## CsPbCl3 (Pnma)
DFT (LDA) results
E_f: -1.68 eV atom⁻¹

## N-phase sodium niobium oxide
B3LYP results
computed Eg (direct): 4.548 eV
experiment: NaNbO3 (Pbcm): smallest direct gap 4.45 eV (295 K, spectroscopic ellipsometry)

## Zn2InAl3O8 (Cm), -1% uniaxial strain parallel to [100]
PBEsol+D3(BJ) results
remark: doubtful
hole effective mass (harmonic mean over directions): 2.180 m₀

## theta-CuGa2, under biaxial strain of +4.5% in the (001) plane
DFT (LDA) results
remark: doubtful
mean carrier speed at the Fermi energy: 10.42 10⁵ m/s
E_strain: 24.42 meV atom⁻¹

## WAg (Cmmm)
DFT-PBE results
E_f: 0.66 eV atom⁻¹

## quartz (silicon dioxide) (P3_221), under biaxial strain of -0.8% in the (0001) plane
PET-OMat-S (machine-learned potential) results
E_strain: 0.506 meV atom⁻¹
average in-plane stress (tensile positive): -0.766 GPa

## zinc-blende aluminium phosphide
revPBE results
computed band gap Eg: 1.65 eV
experiment: band gap 2.43 eV (zincblende, 300 K, indirect)

## FePtNi6 (Fm-3m)
MACE-MPA-0 (machine-learned potential) results
shear modulus (VRH average): 95.11 GPa
Hill-averaged Young's modulus: 248.8 GPa
elastic stiffness constant C11: 293.5 GPa
elastic stiffness constant C12: 176.6 GPa
elastic stiffness constant C44: 131.8 GPa
isotropic Poisson ratio (VRH): 0.308